Simulation summary

rhombohedral FeBi2AlO6 [R3] was studied in GGA-PBEsol, where its D_calc equals 8.451 g/cc, its mean nearest-neighbour distance equals 1.996 angstrom, its a-axis lattice constant equals 5.474 angstrom, its lattice constant c equals 13.56 angstrom and its Al-site bond length averaged over the 6 nearest neighbours equals 1.929 angstrom.
Within GGA-PBEsol, cubic SnIn [Pm-3m] is found to have a ΔHf of 0.0 eV per atom.
Within GGA-PBEsol, monoclinic Al2GaScN4 [Cm] is found to have a ΔHf of -1.3 eV per atom.
Within GFN1-xTB (tight binding), moissanite-6H (SiC) (biaxial ε∥ = +2.4%, (11-20) plane) is found to have a calculated energy gap of 2.1 eV. Measurements on unstrained SiC (6H, P63mc) find a band gap of 3.03 eV (300 K).
Within GGA-PBEsol, InGaPAs [I212121] (-0.5% uniaxial strain along [010]) is found to have an electron band mass of 0.03 m0.
Within PBE+D3(BJ), trigonal Ti3S4Te2 [P-3m1] is found to have a ΔHf of -1.2 eV per atom.
hexagonal InNi4 [P-6m2] (in the Cu4In lattice) was studied in GGA-PBEsol, where its density of states within about 0.2 eV of the Fermi energy equals 1.698 states/eV per atom, its near-EF spin polarization equals -68.70 % and its maximum local spin moment equals 0.761 μB.
cubic LiCd2Ge [F-43m] (in the Mg2LiGe lattice) was studied in r²SCAN, where its density of states within about 0.2 eV of the Fermi energy equals 0.342 states/eV per atom and its mean Fermi velocity ⟨vF⟩ equals 10.04 10⁵ m/s.
Within GGA-PBE, trigonal Al10WNb [P312] (biaxial ε∥ = +3%, (0001) plane) is found to have a volume per atom of 17 A^3/atom.
Within GGA-PBE, trigonal PbSi2CGe2 [P3m1] (remark: doubtful: the cells may differ in a second way, such as a distortion that only some of them made, so their differences needn't come from the stated change) is found to have a volume per atom of 19 A^3/atom.
orthorhombic RuB2 [Fddd] was studied in GGA-PBE, where its VRH shear modulus G equals 182.8 GPa, its E_VRH equals 455.3 GPa, its ν_VRH equals 0.245, its polycrystalline P-wave velocity equals 8.458 km s⁻¹, its transverse acoustic velocity vT in polycrystalline form equals 4.914 km s⁻¹ and its θD^el equals 781.2 K. Measurements on RuB2 (Pmmn) find a Young's modulus of 366 GPa (polycrystal, nanoindentation). Measurements on RuB2 (orthorhombic layered, puckered boron honeycomb, Pmmn) find a Debye temperature of 720 K (calorimetric, low-temperature heat capacity).
Within MACE-MPA-0 (machine-learned potential), LuAlZr2O7 [Imma] is found to have a volume per atom of 12 A^3/atom.
chalcopyrite InAgS2 [I-42d] (biaxial ε∥ = -2%, (110) plane) was studied in GGA-PBEsol, where its softest optical mode frequency at q = 0 (negative if unstable) equals 28.16 1/cm.
hexagonal GaN (shear strain of +3.6% between the [0001] and [11-20] directions) was studied in HSE06@PBE, where its calculated energy gap equals 2.8 eV. As measured, unstrained GaN (wurtzite, P63mc) has a band gap of 3.44 eV (300 K).
Within rVV10, a 2D sheet of GeSb2STe3 (remark: doubtful) is found to have an ionisation energy of 4.5 eV.
rhombohedral Ni3Pd4 [R-3m] was studied in WC, where its calculated energy gap equals 0.0 eV.
orthorhombic Ge7Si3 [Imm2] was studied in GFN1-xTB (tight binding), where its softest optical mode frequency at q = 0 (negative if unstable) equals 58.21 1/cm.
Within GGA-PBE, C15 V2Ta (ε = +1.5% along [001], all other strain components zero) is found to have a total energy per atom referenced to zero strain of 2.501 meV/atom and a uniaxial normal stress (compression negative) of 3.693 GPa.
A 2D sheet of Ga4SeS5 (in the Sc4SeS5 lattice) was studied in r2SCAN+D3(BJ), where its calculated energy gap equals 2.5 eV.
Within GGA-PBE, rutile GeO2 (shear strain of +3% between the [110] and [001] directions) is found to have a mh* (harmonic average over directions) of 1.348 m0, a total energy per atom referenced to zero strain of 3.557 meV/atom and a shear stress of 3.892 GPa.
Within HSEsol, rhombohedral InScN2 [R3m] is found to have a calculated Eg^dir of 2.159 eV.
cubic In4ZnMgO8 [F-43m] was studied in PW91, where its electron band mass equals 0.19 m0.
A 2D sheet of SnGeSe2 (in-plane uniaxial ε = +3.2%, ⊥ shortest lattice translation) was studied in GGA-PBE, where its total energy per atom referenced to zero strain equals 1.187 meV/atom and its σ2D (uniaxial, tensile positive) equals 0.283 N/m.
Within GGA-PBEsol, trigonal Ca3P2 [P-3m1] is found to have a mh* (harmonic average over directions) of 0.424 m0.